r²SCAN gives RbCrS$_2$O$_8$ (P$\bar{3}$, no. 147) (at the lattice parameters of KCrS$_2$O$_8$) a magnetic moment of 0.25 μB per atom. Experimentally, unstrained RbCrS2O8 (P-3) has a saturation moment per atom of 0.25 μB (powder, 1.8 K, magnetisation against field).
mTASK gives double perovskite Sr$_2$CrNbO$_6$ (↑↓↑↓ spin stacking of (111) planes) a magnetic moment of 0.00 μB per atom.
GGA-PBEsol predicts that FePd4Ni4 (C2/m) (-2% biaxial strain in the (100) plane) has a magnetic moment of 0.76 μB per atom.
SCAN predicts that VReFe$_4$ (F$\bar{4}$3m, no. 216) (remark: doubtful) has a magnetic moment of 1.39 μB per atom.
TPSSh gives H$_8$Co$_3$P$_2$O$_{12}$ (P2$_1$/c, no. 14) a magnetic moment of 0.36 μB per atom.
GGA-PBEsol gives MnFe$_4$PdPt$_2$ (Pmmm, no. 47) (at the lattice parameters of MnFe$_4$PdNi$_2$) (remark: doubtful) a magnetic moment of 0.91 μB per atom.
WC gives CuMnGaS3 (P1) (spins parallel) a magnetic moment of 0.83 μB per atom.
DD-RSH-CAM predicts that ZnMnF6 (P312) has a magnetic moment of 0.38 μB per atom. In the lab, ZnMnF6 (LiSbF6 type, R-3) shows a saturation moment per atom of 0.359 μB (4.2 K, magnetization vs 1/H).
N12 gives Sr$_3$CoN$_3$ (Cmcm, no. 63) a magnetic moment of 0.00 μB per atom.
PBEsol+SOC predicts that IrCo$_4$Ag (P3m1, no. 156) has a magnetic moment of 1.14 μB per atom.
GGA-PBEsol predicts that Co$_3$In$_2$ (P$\bar{3}$m1, no. 164) has a magnetic moment of 0.69 μB per atom.
r²SCAN predicts that Au3Ni4 (C2/m) (on the lattice of Rh3Ni4) has a magnetic moment of 0.29 μB per atom.
SCAN+rVV10 gives W2VS4Se2 (P3m1) (spins ferromagnetic) a magnetic moment of 0.11 μB per atom.
GGA-PBEsol predicts that PtNi$_7$ (P$\bar{6}$m2, no. 187) has a magnetic moment of 0.60 μB per atom.
SCAN+rVV10 gives Co$_2$GaGe (Fm$\bar{3}$m, no. 225) a magnetic moment of 0.37 μB per atom.
r²SCAN gives copper(II) hexafluorosilicate (P$\bar{1}$, no. 2) a magnetic moment of 0.12 μB per atom.
GAM gives URuGa$_5$ (P4/mmm, no. 123) (remark: not the ground state) a magnetic moment of 0.36 μB per atom.
HSE predicts that Ba3SrTi4O10 (I4/mmm) has a magnetic moment of 0.02 μB per atom.
HSE12 predicts that YFeCd$_5$ (P4/mmm, no. 123) (-0.8% isotropic strain within the (110) plane) (remark: not the ground state) has a magnetic moment of 0.00 μB per atom.
r²SCAN predicts that stannite-type CuMn$_2$InSe$_4$ (uniaxial [110] strain of -1%) has a magnetic moment of 0.00 μB per atom.
HSE03 gives Fe8Au (Immm) (spins ferromagnetic) a magnetic moment of 2.59 μB per atom.
MS2 gives TiVO4 (Pmc21) (+0.75% biaxial strain in the (001) plane) a magnetic moment of 0.17 μB per atom.
GGA-PBEsol gives Ti4NbCo5 (P4/mmm) (-2.4% biaxial strain in the (100) plane, other dimensions held) (remark: doubtful) a magnetic moment of 0.00 μB per atom.
v2-sregTM predicts that Pr$_2$Fe$_2$O$_3$Se$_2$ (I4/mmm, no. 139) (-1.5% isotropic strain within the (001) plane) has a magnetic moment of 1.20 μB per atom.